DFT results

Within PET-OMat-S (machine-learned potential), Zr2Cu4ZnAl [P-3m1] is found to have a formation energy per atom of -0.30 eV atom⁻¹.

When unstrained SrTe (Fm-3m) is measured, the smallest direct gap is 3.6 eV (optical spectroscopy). Within revPBE0, hexagonal SrTe [#194] (uniaxially strained by +1.2% along [11-20]) is found to have a computed minimum vertical band gap of 3.660 eV.

monoclinic InAl3P2Sb2 [#8] (under +2.25% shear between [010] and [001]) was studied in DFT-LDA, where its lowest Γ-point phonon frequency excluding acoustic modes (imaginary reported as negative) equals 44.67 cm⁻¹.

cubic TiRuFeGe [#216] was studied in vdW-DF2 (remark: doubtful: the gap is so narrow that the bands may be crossed or inverted), where its computed energy gap equals 0.10 eV.